SiSn [F-43m]; GGA-PBE; cell length a 6.067 Å; density ρ 4.367 g/cm³; mean nearest-neighbor separation 2.627 Å; shortest distance between non-H atoms 2.627 Å
MnP-type platinum silicide, point defect Zn_Pt, site fraction 1/16; GGA-PBE; cell length a 5.651 Å; unit cell dimension b 3.635 Å; c 5.999 Å; ⟨d⟩ from the doped site to its 10 NNs 2.685 Å; relative change in volume per atom 0.143 %
breithauptite (nickel antimonide), point defect Fe_Ni, dopant: Fe, 12.5%; GGA-PBEsol; cell length a 3.907 Å; c 5.061 Å; ⟨d⟩ from the doped site to its 8 NNs 2.558 Å; relative change in volume per atom -0.555 %
monoclinic ordered Ga0.5Al0.5N [Cm], point defect Zn_Ga (site 1 of 3), site fraction 1/9; r²SCAN; cell length a 11.54 Å; unit cell dimension b 3.140 Å; c 7.483 Å; ⟨d⟩ from the doped site to its 4 NNs 1.999 Å; relative change in volume per atom 0.300 %
orthorhombic VPtNi [Imm2], point defect Li_Ni, dopant: Li, 11.1%; GGA-PBE; cell length a 2.693 Å; unit cell dimension b 3.675 Å; c 7.993 Å; ⟨d⟩ from the doped site to its 12 NNs 2.668 Å; relative change in volume per atom 0.240 %
beta-CrPO4 [Cmcm]; r²SCAN (remark: not the ground state); cell length a 5.169 Å; unit cell dimension b 7.776 Å; c 6.146 Å [observed: a = 5.165, b = 7.75, c = 6.131 Å (on the paper's own axes)]
monoclinic Mg2Ga3AlO8 [Cm]; GGA-PBE; cell length a 10.22 Å; unit cell dimension b 5.917 Å; c 5.913 Å; conventional unit-cell parameter β 125.3 °
trigonal TiSnS3Se [P3m1]; r²SCAN+D3(BJ); cell length a 3.582 Å; c 23.83 Å
orthorhombic barium germanate; r²SCAN; cell length a 4.618 Å; unit cell dimension b 5.739 Å; c 12.88 Å; density ρ 5.019 g/cm³; mean nearest-neighbor separation 1.926 Å; shortest interatomic distance d_min 1.725 Å [observed: BaGeO3 (hexagonal): density 4.73 g/cm³]
cubic yttrium zirconate (Y2Zr2O7) [Fd-3m]; r²SCAN; cell length a 10.49 Å
CaScPt4 [F-43m]; GGA-PBEsol; cell length a 7.511 Å
pyrite-type SiP2 [Pa-3]; GGA-PBEsol; cell length a 5.699 Å [observed: a = 5.681 Å (diffraction)]
SnGe4 [Cm]; GGA-PBE; cell length a 7.309 Å; unit cell dimension b 4.218 Å; c 17.30 Å
In2TeS [Pmn21]; GGA-PBEsol; cell length a 4.190 Å; unit cell dimension b 11.12 Å; c 4.651 Å; density ρ 5.965 g/cm³; mean nearest-neighbor separation 2.673 Å; shortest interatomic distance d_min 2.512 Å
Be2Cu [Fd-3m]; GGA-PBE; cell length a 6.022 Å [observed: a = 5.94 Å (C15 (Cu2Mg type))]
trigonal TiTa7Al2C6 [P3m1], point defect N_C (site 2 of 6), dopant: N, 5.56%; r²SCAN; cell length a 3.119 Å; c 24.14 Å; ⟨d⟩ from the doped site to its 6 NNs 2.214 Å; relative change in volume per atom -0.094 %
W6Cr7 [R-3m]; GGA-PBE; cell length a 4.821 Å; c 26.64 Å; density ρ 13.63 g/cm³; mean nearest-neighbor separation 2.530 Å; shortest interatomic distance d_min 2.393 Å
alpha-silver difluoride; r²SCAN+D3(BJ); cell length a 5.206 Å; unit cell dimension b 5.645 Å; c 5.564 Å; density ρ 5.926 g/cm³; mean nearest-neighbor separation 2.085 Å; average layer spacing d_avg 2.782 Å [observed: a = 5.568, b = 5.831, c = 5.101 Å (orthorhombic Pbca, single crystal, single-crystal X-ray diffraction, on the paper's own axes), density 5.942 g/cm³ (orthorhombic)]
tetragonal ordered Cd0.5Zn0.5O [P-4m2]; LDA; cell length a 3.312 Å; c 4.858 Å
Cd4S3Te [P3m1]; GGA-PBEsol; cell length a 4.235 Å; c 13.89 Å
cubic Ta3Pb [Pm-3n], point defect Hf_Ta, site fraction 1/24; GGA-PBEsol; cell length a 5.320 Å; ⟨d⟩ from the doped site to its 14 NNs 3.115 Å; relative change in volume per atom 0.631 %
rhombohedral lanthanum gallate; GGA-PBEsol; cell length a 5.526 Å; c 13.27 Å [observed: a = 5.543, c = 13.433 Å (diffraction)]
orthorhombic boron thiophosphate (BPS4) [I222], point defect Ge_P, biaxial ε∥ = +2.4% on (001), 25% Ge; rev-vdW-DF2; cell length a 5.394 Å; unit cell dimension b 5.733 Å; ⟨d⟩ from the doped site to its 4 NNs 2.227 Å; relative change in volume per atom 0.249 %
monoclinic lanthanum scandate (LaScO3) [C2/m]; GGA-PBEsol; cell length a 13.46 Å; unit cell dimension b 3.863 Å; c 6.152 Å; density ρ 4.824 g/cm³; mean nearest-neighbor separation 2.100 Å; conventional unit-cell parameter β 94.07 ° [observed: LaScO3 (perovskite, Pnma): density 5.786 g/cm³ (from unit-cell volume)]